## Cr$_{2}$RbCsF$_{10}$ in P2$_{1}$, no. 4
PBE+U results
net magnetic moment μ: 0.29 μ_B/atom

## γ′-NiFe$_{3}$N
RPBE results
net magnetic moment μ: 1.53 μ_B/atom
measured: saturation moment per atom 1.43 μB (powder)

## AlGa$_{2}$TiP$_{4}$ in Pm, no. 6, on the lattice of InGa2AlP4
r2SCAN results
net magnetic moment μ: 0.13 μ_B/atom

## gamma′-Fe$_{4}$C in Pm$\bar{3}$m, no. 221, +3% biaxial strain in the (001) plane
PBE results
net magnetic moment μ: 1.68 μ_B/atom